First-principles data

With rSCAN, we obtain for tetragonal PrAlSn (I41md) ((001) biaxial strain, ε = +3%) an electronic DOS in a window of about ±0.2 eV centered on the Fermi energy of 1.250 states/eV per atom, a DOS spin polarization near EF of 75.39 % and a maximum site-projected spin moment of 2.186 μB. Calculations on monoclinic ZrSnS2Se2 (Cm) (biaxially strained by +2.4% in the (100) plane, cell otherwise fixed) with r2SCAN+D3(BJ) (remark: doubtful) yield an electronic DOS in a window of about ±0.2 eV centered on the Fermi energy of 0.078 states/eV per atom. Calculations on trigonal Ga3N2Sb (P3m1) (biaxially strained by +2.25% in the (0001) plane, cell otherwise fixed) with MS2 (remark: doubtful: the k-mesh, or the interpolation on it, may be too coarse) yield an electronic DOS in a window of about ±0.2 eV centered on the Fermi energy of 0.181 states/eV per atom. With PBEsol, we obtain for trigonal IrCo2 (P-3m1) (biaxially strained by +1.6% in the (0001) plane, cell otherwise fixed) an electronic DOS in a window of about ±0.2 eV centered on the Fermi energy of 1.004 states/eV per atom, a DOS spin polarization near EF of -21.45 %, a maximum site-projected spin moment of 1.681 μB, an E_strained − E_unstrained of 12.43 meV atom⁻¹ and an average in-plane normal stress (+ tensile, − compressive) of 10.14 GPa. With PBEsol, we obtain for rhombohedral Hf5AlSiC3 (R3m) ((0001) biaxial strain, ε = +2%) an electronic DOS in a window of about ±0.2 eV centered on the Fermi energy of 0.306 states/eV per atom, an E_strained − E_unstrained of 12.44 meV atom⁻¹ and an average in-plane normal stress (+ tensile, − compressive) of 6.808 GPa. Calculations on a two-dimensional (2D) nanosheet of CrMoO6 with PBE yield an electronic DOS in a window of about ±0.2 eV centered on the Fermi energy of 0.124 states/eV per atom. Calculations on rhombohedral Zr4WC5 (R-3m) (biaxially strained by +2% in the (0001) plane, cell otherwise fixed) with PBEsol yield an electronic DOS in a window of about ±0.2 eV centered on the Fermi energy of 0.246 states/eV per atom, an E_strained − E_unstrained of 17.93 meV atom⁻¹ and an average in-plane normal stress (+ tensile, − compressive) of 11.53 GPa. With r2SCAN, we obtain for hexagonal WMo2C3 (P-6m2) (pressurized to 9 GPa) an electronic DOS in a window of about ±0.2 eV centered on the Fermi energy of 0.175 states/eV per atom. With PBEsol, we obtain for LaTiSi2 (Pmn21) (+0.5% biaxial strain in the (001) plane) an electronic DOS in a window of about ±0.2 eV centered on the Fermi energy of 0.663 states/eV per atom, an E_strained − E_unstrained of 0.696 meV atom⁻¹ and an average in-plane normal stress (+ tensile, − compressive) of 1.094 GPa. With PBE, we obtain for tetragonal Cu3AsSe4 (I-42m) (+1.5% axial strain in the [001] direction) an electronic DOS in a window of about ±0.2 eV centered on the Fermi energy of 0.355 states/eV per atom. Calculations on hexagonal NbMoSe2Te2 (P-6m2) with PBEsol yield an electronic DOS in a window of about ±0.2 eV centered on the Fermi energy of 0.816 states/eV per atom. With PBEsol, we obtain for tetragonal Nb5S4 (I4/m) an electronic DOS in a window of about ±0.2 eV centered on the Fermi energy of 0.514 states/eV per atom. With PBE+D3(BJ), we obtain for trigonal AlB3N2P2 (P3m1) (pressurized to 1.5 GPa) an electronic DOS in a window of about ±0.2 eV centered on the Fermi energy of 0.155 states/eV per atom. Calculations on a two-dimensional (2D) nanosheet of TiTe2 (titanium ditelluride) with PBE yield an electronic DOS in a window of about ±0.2 eV centered on the Fermi energy of 0.480 states/eV per atom and a mean in-plane stiffness (2D Young's modulus) of 41.01 N/m. Calculations on LiLaCdP2 (Pmmm) with PBEsol (remark: doubtful) yield an electronic DOS in a window of about ±0.2 eV centered on the Fermi energy of 0.219 states/eV per atom. Calculations on trigonal CoPt2Ni2Si4 (P3m1) (-0.5% axial strain in the [0001] direction) with PBEsol yield an electronic DOS in a window of about ±0.2 eV centered on the Fermi energy of 0.481 states/eV per atom, an E_strained − E_unstrained of 0.236 meV atom⁻¹ and a stress along the uniaxial loading direction (positive for tension) of -0.855 GPa. With r2SCAN, we obtain for tetragonal Ti2NiSi6 (I4/mmm) an electronic DOS in a window of about ±0.2 eV centered on the Fermi energy of 0.410 states/eV per atom. Calculations on hexagonal Ru5Pt3 (P-6m2) ((0001) biaxial strain, ε = +1.6%) with optB88-vdW yield an electronic DOS in a window of about ±0.2 eV centered on the Fermi energy of 1.170 states/eV per atom. Calculations on rhombohedral Y4AgHg2Ga (R-3m) with r2SCAN yield an electronic DOS in a window of about ±0.2 eV centered on the Fermi energy of 0.734 states/eV per atom. With PBE, we obtain for AlB2-type vanadium diboride an electronic DOS in a window of about ±0.2 eV centered on the Fermi energy of 0.412 states/eV per atom, an average electron speed at the Fermi level of 4.815 10⁵ m/s, a direction-averaged Drude plasma frequency of 5.993 eV, an in-plane Drude plasma frequency of 5.691 eV, a free-carrier plasma energy in the c direction of 6.555 eV and a ρ0λ averaged over transport directions of 7.204 10⁻¹⁶ Ω m². Calculations on orthorhombic Ta2Nb3C2N3 (Amm2) with WC yield an electronic DOS in a window of about ±0.2 eV centered on the Fermi energy of 0.494 states/eV per atom. Calculations on full-Heusler MnPd2Ge ((001) biaxial strain, ε = +3%) with TPSS yield an electronic DOS in a window of about ±0.2 eV centered on the Fermi energy of 0.563 states/eV per atom, an average electron speed at the Fermi level of 4.965 10⁵ m/s, a DOS spin polarization near EF of -18.94 % and a maximum site-projected spin moment of 3.760 μB. With LDA, we obtain for trigonal AlSbNP (P3m1) an electronic DOS in a window of about ±0.2 eV centered on the Fermi energy of 0.159 states/eV per atom and an average electron speed at the Fermi level of 5.395 10⁵ m/s. Calculations on orthorhombic AgLiTa2S6 (Cmmm) (pressurized to 6 GPa) with LDA yield an electronic DOS in a window of about ±0.2 eV centered on the Fermi energy of 0.217 states/eV per atom. With AM05, we obtain for trigonal ZrSi2CGe2 (P3m1) an electronic DOS in a window of about ±0.2 eV centered on the Fermi energy of 0.448 states/eV per atom. Calculations on WTi4C5 (R-3m) (+3.6% uniaxial strain along [0001]) with TPSS yield an electronic DOS in a window of about ±0.2 eV centered on the Fermi energy of 0.213 states/eV per atom. With AM05, we obtain for hcp silver an electronic DOS in a window of about ±0.2 eV centered on the Fermi energy of 0.294 states/eV per atom. As measured, CoPt (P4/mmm) has an ordered moment of 1.7 μB (powder, for Co, neutron diffraction). With r2SCAN, we obtain for L11 CoPt (R-3m) an electronic DOS in a window of about ±0.2 eV centered on the Fermi energy of 0.899 states/eV per atom, an average electron speed at the Fermi level of 4.265 10⁵ m/s, a DOS spin polarization near EF of -62.82 % and a maximum site-projected spin moment of 2.051 μB. With PW91, we obtain for NbSnS3Se (P3m1) an electronic DOS in a window of about ±0.2 eV centered on the Fermi energy of 0.423 states/eV per atom. With LDA, we obtain for hexagonal AlP (aluminum phosphide) (P-6m2) (pressurized to 2 GPa) an electronic DOS in a window of about ±0.2 eV centered on the Fermi energy of 0.315 states/eV per atom, an average electron speed at the Fermi level of 11.41 10⁵ m/s and a ΔH relative to P63/mmc of -231.9 meV atom⁻¹. With PBEsol, we obtain for tetragonal GeZr2O6 (I4/mmm) (in the NbZr2O6 lattice) (remark: doubtful) an electronic DOS in a window of about ±0.2 eV centered on the Fermi energy of 0.024 states/eV per atom. With PBE+D3(BJ), we obtain for trigonal VS2 (vanadium disulfide) (P-3m1) (remark: doubtful) an electronic DOS in a window of about ±0.2 eV centered on the Fermi energy of 0.686 states/eV per atom.